Simulation summary

According to PBEsol, BiLaO4 in I41/a (using the LaSbO4 cell parameters) has a min. optical phonon freq. at Γ (imag. as negative) of 22.69 cm-1.
According to PBEsol, Al4AuAg3 in I4mm has a heat of formation of -0.17 eV/atom.
According to DD-RSH-CAM, LaAsO4 in I41/amd has a calculated minimum direct band gap of 8.187 eV.
According to HSE06, WSi3O8 in Immm (remark: doubtful) has a reciprocal of the direction-averaged inverse hole effective mass of 2.026 m_0.
At the PBEsol level, NaCoF6 in R-3 (remark: without LO-TO splitting) shows a highest phonon wavenumber at q = 0 (without LO–TO splitting) of 662 cm-1.
According to r2SCAN, orthorhombic SnS in Pnma (pressurized to 1 GPa) has a longest Sn bond length in the first coordination shell of 2.640 Å and a (V − V0)/V0 of -3.641 %.
At the evGW@r2SCAN level, CaC2 in P42/mnm shows a calculated electronic band gap of 4.99 eV.
According to LAK, WNb in Amm2 has a calculated electronic band gap of 0.00 eV.
At the PBEsol level, SnZnBa in C2/m shows a min. optical phonon freq. at Γ (imag. as negative) of 61.01 cm-1.
According to LDA, Ta4AgPd5 in Cmmm has a N(E) within ~0.2 eV of EF of 0.630 states/eV per atom.
At the SevenNet-0 (machine-learned potential) level, Si2SnGe in Cc (remark: without LO-TO splitting) shows a highest phonon wavenumber at q = 0 (without LO–TO splitting) of 430 cm-1.
At the GFN1-xTB (tight binding) level, PbSi3CGe3 in Pmm2 (biaxially strained by +3.6% in the (100) plane) (remark: without LO-TO splitting) shows a highest phonon wavenumber at q = 0 (without LO–TO splitting) of 689 cm-1.
At the SevenNet-l3i5 (machine-learned potential) level, InCdRbF6 in P312 shows an average volume per atom of 20.1 A^3/atom.
At the r2SCAN level, MoPt2-type Pt2W (remark: without LO-TO splitting) shows a highest phonon wavenumber at q = 0 (without LO–TO splitting) of 188 cm-1.
At the r2SCAN level, AlZrSe in P4/nmm shows an average volume per atom of 19.9 A^3/atom.
At the GAM level, Al4GaP5 in R3m shows a CBM effective mass of 0.39 m_0.
At the PBEsol level, Mg2Cd2S3Se in Pmm2 shows a B0 of 57 GPa.
According to HSE03, FeSi in Pm-3m has an average volume per atom of 10.0 A^3/atom.
According to PET-OMat-S (machine-learned potential), AgPdY2 in P4/mmm (remark: without LO-TO splitting) has a highest phonon wavenumber at q = 0 (without LO–TO splitting) of 156 cm-1.
According to r2SCAN, Al2AgCuCo4 in Cmmm (remark: doubtful: two programs disagree under PBEsol) has a lattice constant b of 7.190 Å.
According to r2SCAN+D3(BJ), TiZrHfS6 in P312 (using the HfZrTiSe6 cell parameters) has a calculated electronic band gap of 1.10 eV.
At the SCAN level, Pt3Si2 in P-3m1 shows a N(E) within ~0.2 eV of EF of 0.345 states/eV per atom.
In the lab, InZr3 (Pm-3m) shows a volume of 22.18 Å³/atom (diffraction). At the HSE06 level, InZr3 in P63/mmc shows an average volume per atom of 22.4 A^3/atom.
At the MACE-MPA-0 (machine-learned potential) level, Gd3TiO in P-4m2 shows a heat of formation of -1.06 eV/atom.